Bi4Ga4CdSe in R3m
functional: PET-OMat-S (machine-learned potential)
volume: 33.1 Å³ per atom

Mn14RuCo in P4/mmm
functional: MACE-MPA-0 (machine-learned potential)
formation energy: -0.02 eV per atom

Mn3B7O13Br in F-43c, spins up-up-down
functional: TASK
net magnetic moment: 0.21 μB per atom

IrLiSe2 in P-3m1, at 4 GPa
functional: r²SCAN
volume: 17.2 Å³ per atom

SnNi6Sr2 in C2/m
functional: optB86b-vdW
density of states within about 0.2 eV of the Fermi level: 0.906 states/eV per atom

C7H5NO5 in P-1, -1.6% biaxial strain in the (100) plane
functional: r2SCAN+rVV10
volume: 9.3 Å³ per atom
lab value: unstrained C7H5NO5 (P-1): volume = 9.91 Å³/atom (120 K, diffraction)

ZrPbSi2O7 in C2, on the lattice of CaZrSi2O7
functional: HSE06
mean distance to the nearest neighbour: 1.717 Å
mean distance from the Pb site to its 4 nearest neighbours: 2.376 Å

D022 InPd3
functional: r²SCAN
reflectance at 589 nm: 62.73 %
refractive index at 589 nm: 2.404
extinction coefficient at 589 nm: 3.770
extinction coefficient at 193 nm: 1.413

SnGe2SeTe2 in Cm, +1.5% uniaxial strain along [010]
functional: LDA
volume: 26.3 Å³ per atom

Ti3CrCN in Amm2, on the lattice of Ti3MoCN
functional: PBEsol
mean distance to the nearest neighbour: 2.047 Å
mean distance from the Cr site to its 3 nearest neighbours: 2.011 Å

La2YAlO6 in I4/m, on the lattice of La2ScAlO6
functional: HSE06+BSE
refractive index at 589 nm with excitons: 2.121

Sn9Si7 in P3m1, at 2 GPa
functional: r²SCAN
lattice constant a: 4.225 Å
lattice constant c: 28.12 Å
density: 4.832 g/cm³
mean distance to the nearest neighbour: 2.555 Å
shortest distance from Sn to its first shell of neighbours: 2.553 Å
longest distance from Sn to its first shell of neighbours: 2.794 Å

C12H12N2Te2 in P-1, at 2 GPa
functional: RS-DDH
calculated smallest direct gap: 2.722 eV

GaTi6Si in P-6m2
functional: HSE06
remark: doubtful: it includes the strain energy of another functional's geometry
formation energy: -0.42 eV per atom

La2TaPt4Si3 in P-4m2
functional: PET-OMat-S (machine-learned potential)
remark: without LO-TO splitting
highest zone-center phonon frequency: 329 cm⁻¹

Au4HfScSi2 in Amm2, -2.4% biaxial strain in the (001) plane
functional: HSE06
volume: 17.0 Å³ per atom

BaVS3 in Pm-3m
functional: PBEsol
remark: doubtful
largest spin moment on one atom: 0.298 μB

TaFeBa2O6 in P4/mmm
functional: mBEEF
remark: not the ground state
calculated band gap: 0.00 eV

GaTi2N MAX phase, -0.8% uniaxial strain along [1-100]
functional: r²SCAN
lattice constant a: 2.980 Å
lattice constant c: 13.28 Å
density: 5.808 g/cm³
mean distance to the nearest neighbour: 2.245 Å
shortest distance from Ti to its first shell of neighbours: 2.071 Å
longest distance from Ti to its first shell of neighbours: 2.080 Å
lab value: unstrained GaTi2N (hexagonal, P63/mmc): a = 3.004 Å, density = 5.75 g/cm³ (from lattice parameters)

thoreaulite (SnTa2O6), at 10 GPa
functional: HSE06
calculated band gap: 2.88 eV

RuMn3Ag2 in Pm
functional: PBEsol
mean distance from the Ru site to its 12 nearest neighbours: 2.736 Å

Mo2TiS8 in P-3m1, at 1 GPa
functional: rev-vdW-DF2
volume: 22.5 Å³ per atom

ZrP in P6_3/mmc, on the lattice of NpP
functional: r²SCAN
remark: doubtful: it relaxed to a cell whose proportions differ from the given one's by over 8%
density of states within about 0.2 eV of the Fermi level: 0.664 states/eV per atom
mean Fermi velocity: 3.989 10⁵ m/s

Sn7Ir2Ca in I4/mmm
functional: PET-OMat-S (machine-learned potential)
volume: 24.0 Å³ per atom

Cu3K2CsC6 in C2/m
functional: optB88-vdW
remark: doubtful: it includes the strain energy of another functional's geometry
formation energy: 0.17 eV per atom

AgYSe2 in C2/m
functional: r²SCAN
mean distance from the Se site to its 5 nearest neighbours: 2.804 Å

AlFe2Mn in F-43m
functional: PBEsol
remark: not the ground state
net magnetic moment: 1.68 μB per atom
lab value: AlFe2Mn (Fm-3m): saturation moment per atom = 0.33 μB (spontaneous magnetisation)

Lu2Ni8ZnAu in P-4m2
functional: r²SCAN
density of states within about 0.4 eV of the Fermi level: 0.845 states/eV per atom

Hf8Ir4As3P in Cm, on the lattice of Hf8Ni4As3P
functional: PBEsol
density of states within about 0.4 eV of the Fermi level: 0.585 states/eV per atom

Au4V in C2/m, +2% biaxial strain in the (100) plane
functional: r²SCAN
density of states within about 0.4 eV of the Fermi level: 0.452 states/eV per atom
largest spin moment on one atom: 2.464 μB
energy relative to the unstrained cell: 5.844 meV/atom
mean in-plane stress, positive in tension: 2.662 GPa
lab value: unstrained Au4V (I4/m): ordered moment = 1 μB (for V, pulsed-field magnetization)

TeO2 in P4_2/mbc
functional: M11
calculated band gap: 10.39 eV
lab value: TeO2 (P41212): optical gap = 3.69 eV (from a Tauc plot for an indirect gap, at room temperature, by diffuse reflectance, on a powder)

Al4Ga3Ba2Ge in P-4m2
functional: HSE06
density of states within about 0.2 eV of the Fermi level: 0.172 states/eV per atom